{"formula": "SrAu2Bi2", "sg": "I4/mmm", "xc": "r²SCAN+rVV10", "Au–Au nearest-neighbor distance [Å]": 2.62, "shortest Au–Bi bond length [Å]": 3.01, "shortest Sr–Au bond length [Å]": 3.52}
{"formula": "CaIr2Zn4", "sg": "I4/mmm", "xc": "r²SCAN", "wavelength of the reflectance dip [nm]": 440, "reflectance R(λ_dip) [%]": 36}
{"formula": "LiSrCoF6", "sg": "P2_1/c", "xc": "r²SCAN+U", "G [GPa]": 26.3, "E [GPa]": 68.3, "Poisson ratio (ν)": 0.30, "density ρ [g/cm³]": 3.80, "bulk modulus under hydrostatic loading [GPa]": 56.4, "universal anisotropy index A^U": 0.83}
{"formula": "LaAlO3", "sg": "Imma", "experiment": "LaAlO3 (R-3c): band gap = 5.6 eV (single crystal, optical measurement)", "xc": "HSE06", "calculated smallest direct gap [eV]": 5.20, "calculated Eg (with SOC) [eV]": 5.13}